Computed values

triclinic C18H16Cl2N4O2Se2 [No. 2] was studied in MGGAC, where its theoretical min. direct gap equals 2.663 eV.

trigonal Ag7Si2 [No. 164] was studied in PBEsol, where its mass density equals 9.189 g cm⁻³, its average nearest-neighbor distance equals 2.670 Å, its unit-cell edge length a equals 4.506 Å, its c equals 8.337 Å and its mean first-shell distance ⟨R⟩ for the Ag site equals 2.949 Å.

Within PBEsol+DMFT, manganese aluminum boride MAB phase [No. 65] (biaxial ε_∥ = -1.2%, (001) plane) is found to have a theoretical band gap of 0.0 eV. When unstrained Mn2AlB2 (Cmmm) is measured, the band gap is 0 eV (metallic, no gap).

Within r2SCAN+rVV10, monoclinic chromium sulfide bromide (CrSBr) [No. 12] is found to have a formation enthalpy of -1.2 eV atom⁻¹.